Computed values

Within r2SCAN meta-GGA, YInH6 (R-3m) is found to have a density of 4.466 g cm⁻³, a ⟨dNN⟩ of 1.973 angstrom, a unit cell dimension a of 4.367 angstrom, a unit-cell parameter c of 14.17 angstrom and an In-site bond length averaged over the 6 nearest neighbours of 1.908 angstrom.
Within r2SCAN meta-GGA, tetragonal Pd6MoMg (P4/mmm) is found to have a density of 10.51 g cm⁻³, a ⟨dNN⟩ of 2.732 angstrom, a unit cell dimension a of 3.905 angstrom, a unit-cell parameter c of 7.866 angstrom and a Mo-site bond length averaged over the 12 nearest neighbours of 2.735 angstrom.
Within DFT (PBEsol), tetragonal Ga2ZrGe (P4/mmm) is found to have a density of 7.359 g cm⁻³, a ⟨dNN⟩ of 2.850 angstrom, a unit cell dimension a of 4.030 angstrom, a unit-cell parameter c of 4.214 angstrom and a Ge-site bond length averaged over the 12 nearest neighbours of 2.894 angstrom.
Y3Tl3ZrTe8 (R-3m) was studied in r2SCAN meta-GGA, where its density equals 6.095 g cm⁻³, its ⟨dNN⟩ equals 3.096 angstrom, its unit cell dimension a equals 8.723 angstrom, its unit-cell parameter c equals 24.70 angstrom and its Tl-site bond length averaged over the 6 nearest neighbours equals 3.447 angstrom.
monoclinic In2CdTe2Se2 (C2) was studied in r2SCAN meta-GGA, where its density equals 5.435 g cm⁻³, its ⟨dNN⟩ equals 2.683 angstrom, its unit cell dimension a equals 8.630 angstrom, its unit-cell parameter b equals 12.01 angstrom, its unit-cell parameter c equals 6.166 angstrom and its β (conventional cell) equals 133.8 °.
Within r2SCAN meta-GGA, tetragonal Al2Pd (I4/mmm) is found to have a density of 5.964 g cm⁻³, a ⟨dNN⟩ of 2.650 angstrom, a unit cell dimension a of 3.316 angstrom, a unit-cell parameter c of 8.120 angstrom and a minimum distance from Pd to any other atom of 2.689 angstrom.
Within r2SCAN meta-GGA, monoclinic GaAl2Ag3Se6 (C2) is found to have a density of 5.168 g cm⁻³, a ⟨dNN⟩ of 2.474 angstrom, a unit cell dimension a of 13.86 angstrom, a unit-cell parameter b of 5.576 angstrom, a unit-cell parameter c of 8.449 angstrom and a β (conventional cell) of 115.0 °.
Within r2SCAN meta-GGA, cubic ZnAuZrMg (F-43m) is found to have a density of 8.667 g cm⁻³, a ⟨dNN⟩ of 2.865 angstrom, a unit cell dimension a of 6.616 angstrom and a Zn-site bond length averaged over the 8 nearest neighbours of 2.865 angstrom.
Within r²SCAN+D3(BJ), triclinic GaCl3 (P-1) (at 3 GPa) is found to have a density of 3.224 g cm⁻³ and a (V − V0)/V0 of -21.68 %. In experiments on GaCl3 (triclinic, P-1) at ambient pressure, the density is 2.47 g/cm³.
trigonal GaSrP (P3m1) was studied in r2SCAN meta-GGA, where its density equals 4.266 g cm⁻³, its ⟨dNN⟩ equals 2.707 angstrom, its unit cell dimension a equals 4.031 angstrom, its unit-cell parameter c equals 5.210 angstrom and its P-site bond length averaged over the 3 nearest neighbours equals 2.535 angstrom.
Within r2SCAN meta-GGA, tetragonal Ni2MoHfGe4 (P4mm) is found to have a density of 9.485 g cm⁻³, a ⟨dNN⟩ of 2.510 angstrom, a unit cell dimension a of 3.677 angstrom, a unit-cell parameter c of 8.838 angstrom and a Mo-site bond length averaged over the 12 nearest neighbours of 2.797 angstrom.
Within r2SCAN meta-GGA, rhombohedral BaCsN3O6 (R3) is found to have a density of 3.251 g cm⁻³, a ⟨dNN⟩ of 1.581 angstrom, a unit cell dimension a of 7.878 angstrom, a unit-cell parameter c of 11.64 angstrom and a Ba-site bond length averaged over the 9 nearest neighbours of 2.843 angstrom.
trigonal Bi4HgCd3As4 (P3m1) was studied in r2SCAN meta-GGA, where its density equals 8.616 g cm⁻³, its ⟨dNN⟩ equals 2.862 angstrom, its unit cell dimension a equals 8.229 angstrom, its unit-cell parameter c equals 5.499 angstrom, its mean Hg–neighbor distance (6 nearest neighbors) equals 3.092 angstrom and its mean Cd–neighbor distance (6 nearest neighbors) equals 3.057 angstrom.
cubic NiGe (P2_13) was studied in r2SCAN meta-GGA, where its density equals 8.555 g cm⁻³, its ⟨dNN⟩ equals 2.424 angstrom, its unit cell dimension a equals 4.672 angstrom and its Ge-site bond length averaged over the 7 nearest neighbours equals 2.504 angstrom.
Within r2SCAN meta-GGA, Zr4FePd (P4/mmm) is found to have a density of 7.554 g cm⁻³, a ⟨dNN⟩ of 2.845 angstrom, a unit cell dimension a of 3.294 angstrom, a unit-cell parameter c of 10.68 angstrom and a Fe-site bond length averaged over the 8 nearest neighbours of 2.801 angstrom.
tetragonal NiCo5 (P4/mmm) was studied in r2SCAN meta-GGA, where its density equals 9.071 g cm⁻³, its ⟨dNN⟩ equals 2.474 angstrom, its unit cell dimension a equals 2.478 angstrom, its unit-cell parameter c equals 10.54 angstrom and its Co-site bond length averaged over the 12 nearest neighbours equals 2.479 angstrom.
Within r2SCAN meta-GGA, perovskite SnBaO3 is found to have a density of 7.160 g cm⁻³, a ⟨dNN⟩ of 2.237 angstrom, a unit cell dimension a of 4.131 angstrom and a mean Ba–neighbor distance (5 nearest neighbors) of 2.921 angstrom. Measurements on it find a density of 7.238 g/cm³ and a = 4.123 Å (powder X-ray diffraction).
cubic NiMn2Cr (Fm-3m) (+1.2% biaxial strain in the (001) plane) was studied in DFT (PBEsol) (remark: doubtful), where its density equals 8.087 g cm⁻³, its ⟨dNN⟩ equals 2.451 angstrom, its shortest Mn–neighbor distance in the first coordination shell equals 2.451 angstrom, its longest Mn bond length in the first coordination shell equals 2.451 angstrom and its strain along the (001) plane normal equals -1.683 %.
tetragonal La2CdN2 (I4/mmm) was studied in r2SCAN meta-GGA, where its density equals 7.044 g cm⁻³ and its unit cell dimension a equals 3.714 angstrom.
Ga5AlSb6 (P3m1) was studied in r2SCAN meta-GGA, where its density equals 5.291 g cm⁻³, its ⟨dNN⟩ equals 2.655 angstrom, its unit cell dimension a equals 4.327 angstrom, its unit-cell parameter c equals 21.41 angstrom and its Sb-site bond length averaged over the 4 nearest neighbours equals 2.659 angstrom.
tetragonal AgNiTi2 (P4mm) was studied in r2SCAN meta-GGA, where its density equals 7.205 g cm⁻³, its ⟨dNN⟩ equals 2.630 angstrom, its unit cell dimension a equals 3.085 angstrom, its unit-cell parameter c equals 6.351 angstrom and its Ag-site bond length averaged over the 9 nearest neighbours equals 2.771 angstrom.
Within DFT (PBEsol), monoclinic Be4Li2NaKSbP3 (Cm) is found to have a density of 2.612 g cm⁻³, a ⟨dNN⟩ of 2.385 angstrom, a unit cell dimension a of 17.22 angstrom, a unit-cell parameter b of 3.800 angstrom, a unit-cell parameter c of 6.590 angstrom and a β (conventional cell) of 105.6 °.
Within r2SCAN meta-GGA, tetragonal Zn2CdCaTe4 (P-4m2) is found to have a density of 4.881 g cm⁻³, a ⟨dNN⟩ of 2.743 angstrom, a unit cell dimension a of 4.505 angstrom, a unit-cell parameter c of 13.30 angstrom and a Ca-site bond length averaged over the 4 nearest neighbours of 3.033 angstrom.
Within HSE06+D3, trigonal AlSiS3 (P-31m) is found to have a density of 2.530 g cm⁻³, a ⟨dNN⟩ of 2.193 angstrom, a unit cell dimension a of 5.905 angstrom, a unit-cell parameter c of 6.574 angstrom and an Al-site bond length averaged over the 6 nearest neighbours of 2.453 angstrom.